Calculated properties

Ag1 Ga1 I4 [I-4, tetragonal] was studied in DFT (r2SCAN), where its density ρ equals 4.60 g/cc, its energy above the lowest-energy combination of other phases equals -33 meV per atom and its atomization energy per atom equals 2.31 eV/atom.
Within DFT (r2SCAN), Rb3Bi3O8 [P-3m1] is found to have a calculated energy band gap of 0.7 eV.
Within HSE06, on the structure from r2SCANh, of the electrons alone, at long wavelengths, B1 N2 Sc1 [I-42d, tetragonal] is found to have a refractive index from the HSE06 hybrid functional of 2.621 and a Δn (HSE06) of 0.173.
Within DFT (r2SCAN), Ga3 Lu3 Pd2 Rh1 [P-62m, hexagonal] is found to have a shear modulus μ of 27 GPa and a Young modulus of 75 GPa.
Within r2SCAN+rVV10, Si16Sb8As30Te9 [P-3] is found to have a mean atomic volume of 27 Å3/atom.
Br1 Fe1 I5 Th1 [P1, triclinic] was studied in r2SCAN+U, where its calculated energy band gap equals 2.3 eV.
Ge6 Rh7 Sc4 [Im-3m, cubic] (compare: mixture) was studied in RPBE, where its RPBE equilibrium volume equals 16.43 Å3/atom and its RPBE formation energy equals -0.893 eV/atom.
Cl9 K3 Sb2 [P321, trigonal] was studied in hybrid DFT (HSE06), where its calculated energy band gap equals 3.0 eV.
Within r2SCAN+rVV10, O6 Pb1 Sn1 Zn2 [R3, rhombohedral] is found to have a heat of formation of -1.5 eV/atom.
Within hybrid DFT (HSE06), Li1 O6 Ta1 W1 [P-42₁m, tetragonal] is found to have a total magnetic moment per atom of 0.0 μ_B/atom.
Cr2 F6 Rb1 [P4mm, tetragonal] was studied in hybrid DFT (HSE06), where its band gap narrowing due to parallel spin alignment (HSE06) equals 0.78 eV and its FM-state bandgap (HSE06) equals 0.87 eV.
WC-type VN [P-6m2] was studied in DFT (r2SCAN), where its heat of formation equals -1.4 eV/atom. Experiment gives VN (Fm-3m) a formation enthalpy of -217.9 kJ/mol (298 K, Kubaschewski thermochemical tables).
Co1 Ga1 U1 [P-62m, hexagonal] was studied in DFT (PBE), where its calculated energy band gap equals 0.0 eV. Experiment gives it a band gap of 0 eV (ZrNiAl type, a metal, no gap).
F7 K1 Ti2 [I4/mmm, tetragonal] was studied in r2SCAN+U, where its total magnetic moment per atom equals 0.0 μ_B/atom.
Within HSE06+D3, BaGeOTeSe [P212121] is found to have a calculated smallest direct band-gap energy E_g,dir of 2.80 eV, a density ρ of 5.50 g/cc and an energy above the lowest-energy combination of other phases of -16 meV per atom.
Au1 In1 Mn1 [F-43m, cubic] was studied in DFT (r2SCAN), where its largest atom-resolved magnetic moment equals 4.25 Bohr magnetons, its μ_0M_s equals 0.75 T, its abs(P(E_F)) equals 36 % and its energy of the lowest non-ferromagnetic order relative to the ferromagnetic state equals 42 meV per magnetic atom.
NaTbO2 [R-3m] was studied in DFT (r2SCAN), where its mean atomic volume equals 14 Å3/atom.
PtOF2 [P21/m] was studied in r2SCAN+D4, where its heat of formation equals -1.1 eV/atom.
Ce1 O6 Sr2 Zr1 [P2₁/c, monoclinic] (temperature: 2400) was studied in PET-OMat, where its average coefficient of linear thermal expansion between 300 K and 2400 K from MD simulations using a universal machine-learning potential equals 15.5 10⁻⁶/K.
Within DFT (r2SCAN), Pd2TiBO5 [P4/nmm] is found to have a density ρ of 6.15 g/cc, an energy above the lowest-energy combination of other phases of 261 meV per atom, an atomization energy per atom of 5.45 eV/atom and a DOS(E_F) of 0.19 per eV per atom.
Li3Sc(BO3)2 [P21/c] was studied in r2SCAN+rVV10, where its density ρ equals 2.68 g/cc, its energy above the lowest-energy combination of other phases equals 8 meV per atom and its atomization energy per atom equals 6.06 eV/atom.
Within DFT (r2SCAN), N3 Tc5 [P-6m2, hexagonal] is found to have a total magnetic moment per atom of 0.0 μ_B/atom.
Ca1 Co1 Cs2 O4 [P2₁/m, monoclinic] was studied in PBEsol, on the structure from r2SCAN+U, of the electrons alone, at long wavelengths, where its n (PBEsol) equals 2.110 and its PBEsol birefringence equals 0.240.
Within r2SCANh, Bi1 Fe1 O6 Sr2 [Fm-3m, cubic] is found to have a total magnetic moment per atom of 0.0 μ_B/atom.
Within DFT (PBE), Al2 Ca1 Si2 [P-3m1, trigonal] is found to have a density ρ of 2.35 g/cc, an energy above the lowest-energy combination of other phases of -68 meV per atom, an atomization energy per atom of 3.88 eV/atom and a DOS(E_F) of 0.14 per eV per atom.
Within the RPA on formation and cohesion (on PBEsol's orbitals), In2 Mg1 Zr1 [I4/mmm, tetragonal] (remark: from hcp Zr and fcc In) is found to have a RPA-calculated E_form of -0.25 eV/atom.
Within r2SCAN+D4 with independent particles and HSE06's gap, bismuth tellurium chloride (BiTeCl) [P3m1, trigonal] (gap: HSE06, wavelength: 589, thickness: 500) is found to have a high-frequency dielectric constant ε_∞ in the independent-particle approximation of 8.81.
Within DFT (r2SCAN), Cs2CuO2 [P42/mbc] is found to have a mean atomic volume of 23 Å3/atom. Measurements on Cs2CuO2 (I4/mmm) find a volume of 23.03 Å³/atom (diffraction).
elpasolite Cs₂KYF₆ was studied in DFT (r2SCAN), where its shear modulus μ equals 17 GPa and its Young modulus equals 44 GPa.
Within r2SCAN+U fit to orders, Monte Carlo, Br2 Cs2 Mn1 O6 V2 [Cmm2, orthorhombic] is found to have a Néel temperature T_N from a fit to the energies of magnetic orderings of 33 K.
Within DFT (r2SCAN), Ra(N3)2 [C2/m] is found to have a heat of formation of -0.2 eV/atom.
Within DFT (r2SCAN), Lu5Pd2Sb [I4/mcm] is found to have a mean atomic volume of 24 Å3/atom.